Simulation summary

LiO4Cl [I-42m]
functional: DFT-PBEsol
electron effective mass: 0.68 m_e

Sc2InN3 [P-3m1], -0.5% uniaxial strain along [0001]
functional: evGW0@PBEsol
theoretical band gap: 2.3 eV

nickel diselenide [P-3m1], -2.4% biaxial strain in the (0001) plane
functional: r²SCAN+rVV10
density of states within about 0.2 eV of the Fermi level: 0.449 states/eV per atom
mean Fermi velocity: 4.848 10⁵ m/s
energy relative to the unstrained cell: 13.07 meV/atom
mean in-plane stress, positive in tension: -4.745 GPa

Cs4Rb2OTe2 [C2/m]
functional: DFT-PBEsol
volume: 39 Å³/atom

YInN2 [I41/amd]
functional: DFT-r2SCAN
lowest optical phonon at the zone centre (negative if imaginary): 120.2 cm⁻¹
mean lattice thermal conductivity at 300 K: 9.625 W/(m K)
lattice thermal conductivity across the c axis at 300 K: 9.508 W/(m K)
lattice thermal conductivity along the c axis at 300 K: 9.860 W/(m K)
mean lattice thermal conductivity at 300 K with a single isotope of each element: 9.629 W/(m K)

CdSiPBi [I212121]
functional: CAM-B3LYP
theoretical smallest direct gap: 2.661 eV

Mo5RuRhAl [Pmm2]
functional: PET-OMat-S (machine-learned potential)
volume: 15 Å³/atom

Cs2SCl6 [Fm-3m]
functional: WC
formation energy: -1.1 eV/atom

MgCdHg2S4 [I-42m]
functional: SOGGA11
electron effective mass: 0.21 m_e

Ta2Zr2GeSi [P4mm]
functional: PET-OMat-S (machine-learned potential)
volume: 18 Å³/atom

Sr4BaO5 [I4/mmm]
functional: MACE-MPA-0 (machine-learned potential)
volume: 18 Å³/atom

ilmenite-type magnesium metagermanate, +3% biaxial strain in the (10-10) plane, other dimensions held
functional: DFT-r2SCAN
theoretical smallest direct gap: 4.389 eV
experiment: unstrained MgGeO3 (Pbca): optical gap = 5.68 eV (polycrystal, 295 K, diffuse reflectance)

Ru2PtAl3 [Cmmm], at 3 GPa
functional: DFT-PBEsol
density of states within about 0.2 eV of the Fermi level: 0.268 states/eV per atom

Ti3Mo [Immm]
functional: PET-OMAD-S (machine-learned potential)
shear modulus (Hill average): 35.19 GPa
Young's modulus (Hill average): 96.16 GPa
Poisson's ratio (Hill average): 0.366
longitudinal speed of sound in a polycrystal: 5.182 km/s
transverse speed of sound in a polycrystal: 2.379 km/s
elastic Debye temperature: 316.8 K
experiment: Ti0.75Mo0.25 (alloy, bcc (β), Im-3m): Debye temperature = 320 K (calorimetric, low-temperature specific heat)

Sr4In6O12Te [I-43m]
functional: DFT-PBEsol
formation energy: -1.8 eV/atom

La2AsBi [R-3m]
functional: optB88-vdW
formation energy: -1.3 eV/atom